Computed values

According to DFT-LDA, YbCo₂ (space group Fd-3m, No. 227) (biaxially strained by +2% in the (001) plane) (remark: 4f moments left out) has a DOS within ~0.2 eV of EF of 1.411 states/eV per atom, an electron spin polarization in an energy window around EF of -60.13 % and a maximum site-projected spin moment of 0.723 μ_B.

According to r²SCAN, ScPd2Mg2 (space group P-3m1) has a volume of 19.5 Å^3/atom.

At the GGA-PBEsol level, β-Ta₂N shows a lowest ω_opt(Γ) (< 0 if imaginary) of 112.5 1/cm.

According to HSE, RaSrBr4 (space group R-3m) (+3% biaxial strain in the (0001) plane, other dimensions held) has a calculated smallest valence-to-conduction band gap at the same k-point of 5.355 eV.

According to PET-OMat-S (machine-learned potential), chalcopyrite ZnGeAs₂ (space group I-42d, No. 122) has a volume of 23.5 Å^3/atom. When it is measured, the volume is 22.40 Å³/atom (diffraction).

According to PET-OMat-S (machine-learned potential), BeAl2Te4 (space group I-4) (remark: without LO-TO splitting) has a maximum zone-center phonon frequency (no LO-TO splitting) of 445 1/cm.

According to HSE, Ni3Au3Ag2 (space group Fmm2) (remark: doubtful: the cell isn't fully relaxed) has an enthalpy of formation of 0.07 eV/atom.

At the r²SCAN level, Ti2GeC MAX phase (space group P63/mmc) shows an enthalpy of formation of -0.93 eV/atom.

At the GGA-PBEsol level, HfPdCuGa₂ (space group I-4m2, No. 119) (fixed HfPdCuSi₂ cell) shows a DOS within ~0.2 eV of EF of 0.628 states/eV per atom.

According to r²SCAN, Li₂ScBS₄ (space group I-4, No. 82) has a lowest ω_opt(Γ) (< 0 if imaginary) of 114.9 1/cm.

According to vdW-DF, TiNb₂Pt (space group P4₂/mmc, No. 131) has a DOS within ~0.2 eV of EF of 0.779 states/eV per atom.

At the GGA-PBEsol level, Fe₂Zn₂OS₃ (space group C222, No. 21) shows a net spin moment of 0.00 μ_B/atom.